Q: What does DFT-LDA give for an Al$_{3}$AsSb$_{2}$(010) slab [Imm2] (d$_{slab}$ = 19.0 Å)?
A: The IP is 5.1 eV.

Task: estimate the DFT (PBE) result for a neutral missing Ga atom (v$_{\mathrm{Ga}}$) (site 2 of 2) in Ga$_{2}$AlInO$_{6}$ [R3] (supercell of 40 atoms).
Answer: total spin moment m$_{s}$ of the cell 3 μ_B and highest spin magnetic moment among all atomic sites 0.240 μ_B

Task: estimate the DFT (PBE) result for Ga substituting for Mg (Ga$_{\mathrm{Mg}}$) in ordered Cd$_{0.5}$Mg$_{0.5}$O [P3m1] (on 1 of 9 sublattice sites).
Answer: a 3.429 Å, lattice parameter c 5.727 Å, average distance from the dopant site to its 4 nearest neighbors 1.929 Å and relative change in volume per atom 0.253 %

Q: What does PET-MAD-S 1.6 (machine-learned potential) give for Pb4SnSe5 [I4/mmm]?
A: The formation energy from the elements is -0.6 eV atom⁻¹.

Q: What does DFT (PBE) give for Sb substituting for P in Ga4As3P [P-43m] (1 in 4) (remark: doubtful: it includes the strain energy of another functional's geometry)?
A: The substitutional energy is 0.6 eV.

Task: estimate the PBE+D3 result for a free-standing 2D crystal of InAlS$_{3}$ [Cm] (3-layer) (remark: doubtful).
Answer: IP 6.5 eV

Q: What does GFN1-xTB (tight binding) give for the neutral Se self-interstitial (Se$_{\mathrm{i}}$) in ordered MoS$_{1.5}$Se$_{0.5}$ [P3m1] (supercell of 24 atoms)?
A: The calculated largest gap near E$_{F}$ is 0.408 eV and the calculated HOMO-LUMO gap is 0.408 eV.
In experiments on MoS1.5Se0.5 (alloy, P63/mmc), the optical gap is 1.79 eV (1 layer, photoluminescence).

Q: What does DFT-LDA give for a neutral missing Ag atom (v$_{\mathrm{Ag}}$) in Mg$_{6}$AuAg [P4/mmm] (supercell size: 32 atoms, reference: pure elements) (remark: doubtful: it includes the strain energy of another functional's geometry)?
A: The energy of formation is 1.1 eV.

Task: estimate the DFT-LDA result for In substituting for Ti (In$_{\mathrm{Ti}}$) in a sheet of titanium disulphide (TiS$_{2}$) (on 1 of 12 sublattice sites).
Answer: substitutional energy 3.9 eV

Q: What does r2SCAN meta-GGA give for a neutral missing Ge atom (v$_{\mathrm{Ge}}$) (site 1 of 3) in ordered WGe$_{0.75}$Si$_{1.25}$ [Cm] (supercell of 36 atoms)?
A: The mean density of states in a window of roughly ±0.4 eV centred on E$_{F}$ is 0.272 states/eV per atom.

Task: estimate the r2SCAN meta-GGA result for a neutral Se-on-Cd antisite (site 1 of 6) in Cd6SSe3Te2 [P3m1] (36-atom cell).
Answer: calculated largest gap near E$_{F}$ 0.461 eV and calculated HOMO-LUMO gap 0.461 eV

Q: What does HSE06 hybrid DFT give for a free-standing 2D crystal of Ge$_{2}$Sc$_{2}$Se$_{5}$ [P-3m1] (2-layer)?
A: The IP is 6.0 eV.